First-principles data

At the DFT (r2SCAN) level, Ga5CoLa [#123] shows an E_f of -0.4 eV per atom.
At the MACE-MPA-0 (machine-learned potential) level, AsGaO2S [P4mm] shows a V/N of 14 Å3/atom.
At the hybrid DFT (HSE06) level, Li2BaSiSe4 [I-42m] shows a V/N of 25 Å3/atom.
According to AM05, Rb3KSr2Pb2 [Pm] has a calculated bandgap energy of 0.0 eV.
At the PBEsol+DMFT level, GaMo2C [#187] shows a largest long-lived d-shell local moment in the paramagnetic state of 0.111 Bohr magnetons, a maximum equal-time d-shell moment of 1.752 Bohr magnetons and an effective mass enhancement of 1.129.
According to DFT-PBEsol, Ga3AlPAs3 [P3m1] (+2% biaxial strain in the (10-10) plane, other dimensions held) has a calculated smallest direct gap of 0.562 eV.
According to PBEsol+SOC, URhIn [P-62m] has an electronic density of states near the Fermi level (within about 0.2 eV) of 1.835 states/eV per atom, a highest spin moment of any atom of 1.475 Bohr magnetons and a largest orbital moment magnitude on any atom of 1.959 Bohr magnetons.
At the MACE-MPA-0+D3(BJ) (machine-learned potential) level, In7GaTe3Se5 [P3m1] (+1.5% biaxial strain in the (0001) plane) shows a V/N of 32 Å3/atom.
According to DFT (r2SCAN), Ga4ZnMgO8 [#38] has a median ħω of optical transitions of 10.30 eV.
At the DFT (r2SCAN) level, ordered Sn0.5Ge0.5Se [#74] shows a V/N of 25 Å3/atom.
At the hybrid DFT (HSE06) level, PtSnMoS6 [P3m1] shows a calculated bandgap energy of 0.0 eV.
At the DFT-PBEsol level, In2CuCoNi2 [#156] (ε_biax = +1.5% in the (0001) plane) shows an electronic density of states near the Fermi level (within about 0.2 eV) of 0.658 states/eV per atom, a spin polarisation near the Fermi level of -10.48 %, a highest spin moment of any atom of 0.724 Bohr magnetons, a strain energy of 5.120 meV per atom and a mean in-plane stress σ_∥ (positive = tensile) of 4.592 GPa.
According to AM05, ScZrCoSi2 [C2/m] has an electronic density of states near the Fermi level (within about 0.2 eV) of 0.574 states/eV per atom.
At the DFT-PBEsol level, TaNb3As4Se4 [C2] (at 5 GPa) shows an electronic density of states near the Fermi level (within about 0.4 eV) of 0.629 states/eV per atom.
According to DFT (r2SCAN), LuKTe2 [#194] has a V/N of 35 Å3/atom.
At the revTPSS level, mixed-valence perovskite AuCsBr3 (ε_biax = -2.4% in the (001) plane) shows a calculated smallest direct gap of 0.402 eV. Experiment gives unstrained AuCsBr3 (I4/mmm) a band gap of 1.6 eV (optical measurement).
According to DFT-PBEsol, InCuAg2S4 [#121] has an E_f of -0.2 eV per atom.
According to MS0, Co5Ga [Cmmm] (spins ferromagnetic) has a magnetization M of 1.2 Bohr magnetons per atom.
At the GW (G0W0 from PBE) level, BN [F-43m] (-2% biaxial strain in the (111) plane) shows a calculated bandgap energy of 6.1 eV. Experiment gives unstrained BN (zincblende, F-43m) a band gap of 6.4 eV (300 K, indirect).
According to DFT-PBEsol, SnHf3 [#223] (cell parameters taken from Ta3Sn) has an electronic density of states near the Fermi level (within about 0.2 eV) of 1.058 states/eV per atom.
According to PET-OMAD-S (machine-learned potential), Mo2HfN2 [#71] (remark: without LO-TO splitting) has an ω_max(Γ) of 584 cm-1.
According to PBEsol+DMFT, ZnMoO2 [#166] has a largest long-lived d-shell local moment in the paramagnetic state of 0.119 Bohr magnetons, a maximum equal-time d-shell moment of 1.641 Bohr magnetons and an effective mass enhancement of 1.118.
According to MACE-MPA-0 (machine-learned potential), VRuPdSi3 [Pmm2] (remark: without LO-TO splitting) has an ω_max(Γ) of 304 cm-1.
At the mBJ level, AlGa2B2N5 [#44] (+5.4% shear deformation between [010] and [001]) shows a calculated smallest direct gap of 4.188 eV.